Ca3SiO (Imma), -3.6% uniaxial strain along [010] | r2SCAN+D4 | atomic volume: 20.1 Å³ per atom; vs measured: unstrained Ca3SiO (Pnma): volume = 20.98 Å³/atom (diffraction)
dhcp Pd (No. 194) | MACE-MPA-0 (machine-learned potential) | atomic volume: 15.6 Å³ per atom; vs measured: Pd (Fm-3m): volume = 14.75 Å³/atom (diffraction)
O3 Pb1 Ta1 (No. 221) | DFT (PBEsol) | atomic volume: 13.2 Å³ per atom
Cd6 Te7 Zn1 (No. 160) | Stillinger-Weber (force field) | atomic volume: 33.1 Å³ per atom